In<sub>3</sub>Se<sub>2</sub>S (C2/m) | HSE06+D3(BJ) | calculated largest energy gap near the Fermi level: 1.819 eV | calculated gap between the highest occupied and lowest unoccupied levels: 1.819 eV
CoCu<sub>7</sub> (P4/mmm), Zn<sub>Co</sub>, 1 in 4 | PBEsol | density of states within about 0.4 eV of the Fermi energy: 0.584 states/eV per atom | spin polarization around the Fermi energy: -42.32 % | total magnetic moment per cell: 2.933 μB | highest spin magnetic moment among all atomic sites: 1.116 μB
RhPd<sub>5</sub> (Cmmm), (100) facet, 7.7 Å film | SG4 (remark: doubtful) | density of states within about 0.2 eV of the Fermi energy: 2.136 states/eV per atom
Ba<sub>2</sub>CuO<sub>3</sub> (Immm), Zn<sub>Cu</sub>, 1 in 5 | HSE06 (remark: doubtful: the cells may differ in a second way, such as a distortion that only some of them made, so their differences needn't come from the stated change) | density of states within about 0.4 eV of the Fermi energy: 0.042 states/eV per atom
Zr4Nb2Fe3Zn3 (C2/m) | r2SCAN | crystallographic density D<sub>x</sub>: 7.573 g/cc | nearest-neighbor distance averaged over all atoms: 2.728 Å | a-axis length: 13.71 Å | unit-cell parameter b: 4.566 Å | c: 6.407 Å | cell angle beta (conventional cell): 90.26 °
Na<sub>3</sub>Bi (P-3c1), (10-11) facet, 10.3 Å film | PBEsol | specific surface energy: 0.4 J/m2
PdNiF<sub>6</sub> (R-3), Co<sub>Ni</sub>, 1 in 4 | PBEsol+DMFT | largest lasting magnetic moment of any d shell in the paramagnetic regime: 2.854 μB | largest instantaneous d-shell magnetic moment: 2.882 μB
Sc<sub>7</sub>TaPt<sub>2</sub>Pd<sub>4</sub>Zn<sub>2</sub> (Cm), close pair | r2SCAN | density of states within about 0.4 eV of the Fermi energy: 0.704 states/eV per atom
LaHCl<sub>2</sub> (R3m), freestanding sheet, 1 layer | HSE06+D3 | separation of the outermost nuclei along the surface normal: 3.545 Å | a-axis length: 4.029 Å
Hf5In2 (P-1), Pb substituting for In, 1 in 8 | SG4 | density of states within about 0.4 eV of the Fermi energy: 0.897 states/eV per atom
Sr<sub>3</sub>Cu<sub>2</sub>Zn<sub>2</sub>Sb<sub>4</sub> (P-3m1), Mg<sub>Cu</sub>, 1 in 8 | r2SCAN | a-axis length: 4.554 Å | c: 16.47 Å | average bond length at the dopant site (3 nearest neighbors): 2.723 Å | lattice volume change on a per-atom basis: 1.097 %
AlB2-type TiB<sub>2</sub> (P6/mmm) | TPSS | density of states within about 0.4 eV of the Fermi energy: 0.141 states/eV per atom
Na<sub>2</sub>AgCl<sub>3</sub> (C2/m), Pb<sub>Ag</sub>, 1 in 5 | HSE06 | calculated largest energy gap near the Fermi level: 3.804 eV | calculated gap between the highest occupied and lowest unoccupied levels: 0.000 eV
La<sub>2</sub>CoAg (P2<sub>1</sub>/m), (010) facet, 11.1 Å film | HSE06 (remark: doubtful: it includes the strain energy of another functional's geometry) | specific surface energy: 0.7 J/m2
Ti3ZrO (Pm-3m) | r2SCAN | a-axis length: 4.245 Å | crystallographic density D<sub>x</sub>: 5.444 g/cc | nearest-neighbor distance averaged over all atoms: 2.298 Å | average distance d<sub>avg</sub> from Ti to the 2 nearest atoms: 2.123 Å
NaMgSb (P4/nmm) | r2SCAN | a-axis length: 4.639 Å | c: 7.641 Å [measured: a = 4.653 Å]
Sc<sub>2</sub>ZrGaN (P4/mmm), V<sub>Ga</sub><sup>×</sup>, 40-atom cell, from the pure elements | HSE06 (remark: doubtful: it includes the strain energy of another functional's geometry) | defect formation enthalpy ΔH<sub>f</sub>: 3.9 eV
BaCaY<sub>4</sub>O<sub>8</sub> (F-43m) | PBEsol | directionally averaged hole effective mass (harmonic mean): 1.737 m0 | VRH shear modulus G: 39.35 GPa | Young's modulus E in the Hill approximation: 106.0 GPa | maximum zone-centre phonon frequency ω<sub>max</sub> of the modelled cell: 571.5 cm⁻¹ | mixing energy relative to BaY<sub>2</sub>O<sub>4</sub> and CaY<sub>2</sub>O<sub>4</sub> in the Fd-3m structure: 9.900 meV per atom | ν<sub>VRH</sub>: 0.347
Sc4PdGa3 (P4/mmm) | HSE06 (remark: doubtful: it includes the strain energy of another functional's geometry) | formation enthalpy: -0.8 eV/atom
hexagonal WC (P-6m2) | HSEsol | density of states within about 0.4 eV of the Fermi energy: 0.101 states/eV per atom
Li8Be4SnGe3 (P-43m) | LDA (remark: doubtful: the gap is so narrow that the bands may be crossed or inverted) | calculated E<sub>g</sub>: 0.1 eV
monoclinic Ag<sub>2</sub>CO<sub>3</sub> | DD-RSH-CAM | calculated largest energy gap near the Fermi level: 3.136 eV | calculated gap between the highest occupied and lowest unoccupied levels: 3.136 eV [measured: band gap = 2.5 eV (monoclinic)]
SiC (R3m) | TASK | calculated E<sub>g</sub>: 2.4 eV [measured: SiC (6H, P63mc): band gap = 3.0 eV (300 K)]
V<sub>6</sub>IrRh<sub>3</sub> (Amm2) | r2SCAN | formation enthalpy: -0.3 eV/atom
In3GaSc2P6 (C222) | HSE06 | average volume per atom: 25 Å^3/atom
ZrTaCoNi<sub>3</sub> (R3m) | PBEsol | average volume per atom: 13 Å^3/atom
Zr<sub>2</sub>IrPt<sub>3</sub>Si<sub>4</sub> (P-4m2), Pt<sub>Ir</sub><sup>×</sup>, 40-atom cell | r2SCAN+D3(BJ) | density of states within about 0.4 eV of the Fermi energy: 0.233 states/eV per atom
Cd2 Cu4 Ge2 S1 Se1 Te6 (Cm) | LDA (remark: doubtful: it includes the strain energy of another functional's geometry) | mixing energy relative to Cu<sub>2</sub>CdGeSeTe<sub>3</sub> and Cu<sub>2</sub>CdGeSTe<sub>3</sub> in the Cm structure: 0.190 meV per atom
Cd6ZnSe3Te4 (Cm), Sb substituting for Te (site 3 of 4), 25% Sb | r2SCAN | a-axis length: 14.86 Å | unit-cell parameter b: 4.367 Å | c: 13.56 Å | average bond length at the dopant site (4 nearest neighbors): 2.766 Å | lattice volume change on a per-atom basis: -0.458 %
HgZn<sub>3</sub>S<sub>3</sub>Te (Cm), V<sub>S</sub><sup>×</sup> (site 3 of 3), 32-atom cell, from the pure elements | LDA (remark: doubtful: it includes the strain energy of another functional's geometry) | defect formation enthalpy ΔH<sub>f</sub>: 3.7 eV
TaTiRu6 (Pmm2) | PBEsol | calculated E<sub>g</sub>: 0.0 eV
Cs<sub>2</sub>K<sub>2</sub>CdP<sub>2</sub> (R-3m) | PBEsol | average volume per atom: 39 Å^3/atom